{"compound": "Sc6OsO12", "space_group": "R-3", "method": "DFT-r2SCAN", "calculated energy band gap [eV]": 0.24}
{"compound": "Au2Pb", "space_group": "Fd-3m, #227", "measured": "volume = 20.75 Å³/atom (diffraction)", "method": "DFT-r2SCAN", "cell volume per atom [Å^3/atom]": 21.7}
{"compound": "H6LiRbSi", "space_group": "P312, #149", "method": "DFT-r2SCAN", "mean Rb Bader volume [Å3]": 29.4, "mean Li Bader volume [Å3]": 3.5, "mean Si Bader volume [Å3]": 4.6, "mean H Bader volume [Å3]": 12.1}
{"compound": "Cs2N2S", "space_group": "C2/c, #15", "method": "DFT-r2SCAN", "r2SCAN band gap without spin-orbit coupling [eV]": 1.35}
{"compound": "tantalum pentoxide", "space_group": "P2/m, #10", "method": "DFT-r2SCAN", "hole eff. mass (b direction) [m_0]": 1.2, "hole effective mass along the a axis [m_0]": 2.7}
{"compound": "NbO4Sb", "space_group": "Cm, #8", "method": "DFT-r2SCAN", "electron effective mass m* [m_0]": 1.00}
{"compound": "Ca2Pt4Sn3Zn", "space_group": "P-4m2, #115", "method": "DFT-r2SCAN", "width of the energy range where the principal components of Re ε differ in sign [eV]": 0.00, "mean interband ε″ (800–2500 nm)": 37}
{"compound": "Mo3MnB4", "space_group": "Pmm2", "method": "DFT-r2SCAN", "d(log moment)/d(log volume)": 1.68, "bulk modulus [GPa]": 289}